Compound & Symmetry & experiment & Method & Result \\
\hline
bismuth iron tin oxide BiFe2SnO6 & P1, triclinic & - & r²SCAN+U & volume magnetization μ0M 0.095 T \\
VNi4Pd & F-43m & - & DFT (r2SCAN) & volume magnetization μ0M 0.14 T; spin polarization at EF -15 % \\
BaEuAsI & R3m, rhombohedral & - & r²SCAN+rVV10 & volume magnetization μ0M 0.56 T; spin polarization at EF 93 % \\
CeRuGeH2 & Cmcm, orthorhombic & - & DFT (r2SCAN) & volume magnetization μ0M 0.15 T; spin polarization at EF 53 % \\
neptunium tin bromide NpSnBr5 & P2_1/m, monoclinic & - & r²SCAN+rVV10 & volume magnetization μ0M 0.21 T \\
Sc-Co-Pt compound Sc12Co6Pt & Im-3, cubic & - & DFT (r2SCAN) & volume magnetization μ0M 0.011 T; spin polarization at EF 37 % \\
HfV3O9 & Cc & - & r²SCAN+U & volume magnetization μ0M 0.053 T \\
MnCoB & Pnma & - & DFT (r2SCAN) & volume magnetization μ0M 1.84 T; spin polarization at EF -38 % \\
Mn-Pt-Ga compound MnPtGa & P-62m, hexagonal & MnPtGa (Ni2In type, P63/mmc): saturation moment per atom = 0.8767 μB (powder, 4 K, VSM magnetometry) & DFT (r2SCAN) & volume magnetization μ0M 1.04 T; spin polarization at EF -17 % \\
iron tantalum sulfide FeTa4S8 & P6_3/mmc, hexagonal & - & DFT (r2SCAN) & volume magnetization μ0M 0.16 T; spin polarization at EF 7 % \\
Cr-Ni-Ir compound CrNiIr2 & P4/mmm, tetragonal & - & DFT (r2SCAN) & volume magnetization μ0M 0.35 T; spin polarization at EF 37 % \\
Fe-Ni-Pd compound Fe2NiPd & I4/mmm, tetragonal & - & DFT (r2SCAN) & volume magnetization μ0M 1.64 T; spin polarization at EF -57 % \\
Ni-Pd compound NiPd5 & P-62m, hexagonal & - & DFT (r2SCAN) & volume magnetization μ0M 0.36 T; spin polarization at EF -67 % \\
Sr2Co2O5 & P1 & - & r²SCAN+U & volume magnetization μ0M 0.099 T \\
Ni-Zn compound Ni3Zn & C2/m, monoclinic & - & DFT (r2SCAN) & volume magnetization μ0M 0.36 T; spin polarization at EF -55 % \\
Tl3Bi2MnTe6 & C2/m & - & r²SCAN+rVV10 & volume magnetization μ0M 0.13 T; spin polarization at EF 73 % \\